First-principles data

Formula; Space group; System; Functional; Remark; Result; experimental value
B-Ta₂O₅; -; under an applied pressure of 2 GPa; r2SCAN; -; calculated band gap 3.66 eV; Ta2O5 (Amm2) at ambient pressure: band gap = 4.0 eV (powder, diffuse reflectance)
MoTa2; P-3m1; -; PBEsol; -; "elastic constant C33 285.1 GPa; elastic constant C44 83.63 GPa; Poisson's ratio (Hill average) 0.368; longitudinal speed of sound in a polycrystal 4.594 km/s; transverse speed of sound in a polycrystal 2.099 km/s; elastic Debye temperature 274.9 K"; -
MoFeAs₂; Pmn2₁; biaxial ε∥ = -4.5%, (100) plane; PET-OMat-S (machine-learned potential); -; "energy relative to the unstrained cell 41.68 meV/atom; mean in-plane stress, positive in tension -8.535 GPa"; -
SrTiO3; R3m; -; PBEsol; -; calculated smallest direct gap 2.304 eV; SrTiO3 (cubic perovskite, Pm-3m): smallest direct gap = 3.75 eV
ZnSiO₃; C2/m; -; HSE06@PBE; -; calculated smallest direct gap 4.535 eV; -
PdNiGe; P4/nmm; -; r2SCAN; -; density of states within about 0.2 eV of the Fermi level 0.155 states/eV per atom; -
LiNa₇B₄O₁₀; P1; -; PBE+D3(BJ); doubtful; hole mass (harmonic mean over directions) 6.749 m_e; -
Sb₂WO₆; Aea2; biaxial ε∥ = +4.5%, (010) plane; MACE-MPA-0 (machine-learned potential); doubtful: it relaxed to a cell whose proportions differ from the given one's by over 8%; "energy relative to the unstrained cell 14.10 meV/atom; mean in-plane stress, positive in tension 0.226 GPa"; -
ZrAl₂PbO₆; P4/mmm; -; HSE06@PBE; -; calculated band gap 3.21 eV; -
Pt₂Co₃Re₃; P6̄m2; -; revTPSS; -; "density of states within about 0.2 eV of the Fermi level 0.967 states/eV per atom; spin polarisation near the Fermi level -5.16 %; largest spin moment on one atom 1.095 μB"; -
Sc₂YInN₄; Pmm2; -; AM05; -; calculated smallest direct gap 0.890 eV; -
Fe4Ni3; Immm; -1.2% biaxial strain in the (001) plane; PBEsol; -; "lattice constant a 2.447 Å; lattice constant b 3.456 Å; lattice constant c 17.68 Å; density 8.873 g/cm³; mean distance to the nearest neighbour 2.447 Å; shortest distance from Ni to its first shell of neighbours 2.447 Å"; -
epsilon-FeSi; P2₁3; uniaxial strain ε = +1.6% along [111]; SevenNet-0 (machine-learned potential); -; "energy relative to the unstrained cell 1.533 meV/atom; uniaxial stress, positive in tension 2.771 GPa"; -
TlAgTiMg; F4̄3m; constrained to the MgHfAgTl lattice; PBE; -; "mean distance to the nearest neighbour 3.010 Å; mean distance from the Ti site to its 8 nearest neighbours 3.010 Å"; -
ordered Si₂.₅Ge₀.₅N₄; Pm; uniaxial strain ε = -1.2% along [010]; GFN1-xTB (tight binding); -; calculated band gap 3.90 eV; -
Pb3Sn2ZnS6; P4mm; at 1.5 GPa; r2SCAN; -; "lattice constant a 4.100 Å; lattice constant c 17.26 Å; density 6.391 g/cm³; mean distance to the nearest neighbour 2.634 Å; shortest distance from Sn to its first shell of neighbours 2.706 Å; longest distance from Sn to its first shell of neighbours 2.900 Å"; -